DFT results

With HSE06@PBE, we obtain for hexagonal MgS (10-10) (No. 186) (10.3-Å-thick slab) a calculated band gap of 3.6 eV. Calculations on the neutral Ga vacancy (VGa) (site 2 of 2) in trigonal Ga2InN3 (No. 156) (24 atoms per supercell) with DFT (LDA) (remark: doubtful: the moment doesn't fit the electron count, so bands are partly filled on this k-mesh) yield a net spin moment of the cell of 2.835 μB and a largest spin moment on one atom of 0.744 μB. Calculations on NaCl-type SnS with DFT (LDA) yield a bulk modulus of 68 GPa. In the lab, SnS (alpha) shows a bulk modulus of 36.6 GPa. With AM05, we obtain for orthorhombic Ni2InSb (100) (No. 31) (5.7-Å-thick slab) a work function of 4.3 eV. Calculations on In substituting for Ga in B2 NiGa (Pm-3m) (1 in 16) with DFT-PBE yield a substitution energy of 0.8 eV. Calculations on a (10-10) film of CrTe (about 10 Å thick) with DFT-HSE06 (remark: doubtful: this k-mesh is coarse for a metal) yield a work function of 4.8 eV. With PET-OMAD-S (machine-learned potential), we obtain for P substituting for Se (PSe) in 1T-PtSe2 (No. 164) (1 of 18 replaced) (remark: doubtful: it includes the strain energy of another functional's geometry) a substitution energy of 0.2 eV. With DFT (LDA), we obtain for a slab model of the (100) surface of TaW (thickness ≈ 8 Å, Ti substituted for the outermost Ta) a work function of 3.2 eV. With DFT-PBE, we obtain for tetragonal InSn (No. 123) a density of states within about 0.2 eV of the Fermi level of 0.502 states/eV per atom and a mean Fermi velocity of 10.85 10⁵ m/s. With DFT-r2SCAN, we obtain for ZrSnS4 (P2/m) (remark: doubtful: the gap is so narrow that the bands may be inverted) an electron effective mass of 0.42 electron masses. Calculations on neutral antisite Mg on the Fe sublattice (MgFe) in tetragonal MgFe2O4 (No. 141) (28 atoms per supercell) with vdW-DF-cx yield a calculated gap between filled and empty levels of 0.000 eV. Calculations on rock-salt MgSe (Fm-3m) with PBEsol+D3 yield a volume of 20 Å³ per atom. Calculations on a slab model of the (11-20) surface of CoAg (thickness ≈ 8 Å, indexed as {110} in the underlying cubic cell, Ru substituted for the outermost Ag) with DFT-PBE yield a calculated band gap of 0.0 eV. Calculations on the neutral Ti vacancy (VTi) (site 2 of 2) in monoclinic Ti4MoN5 (No. 12) (30-atom supercell, referenced to the pure elements) with MACE-MPA-0 (machine-learned potential) yield a formation energy of 3.3 eV. With rVV10, we obtain for the neutral O vacancy (VO) (site 6 of 6) in monoclinic ordered W0.5Mo0.5O3 (No. 6) (32 atoms per supercell) (remark: doubtful) a net spin moment of the cell of 0.222 μB and a largest spin moment on one atom of 0.019 μB. With HSEsol, we obtain for zinc-blende InP a calculated band gap of 1.4 eV. In the lab, InP (F-43m) shows a band gap of 1.42 eV (Varshni fit to 0 K).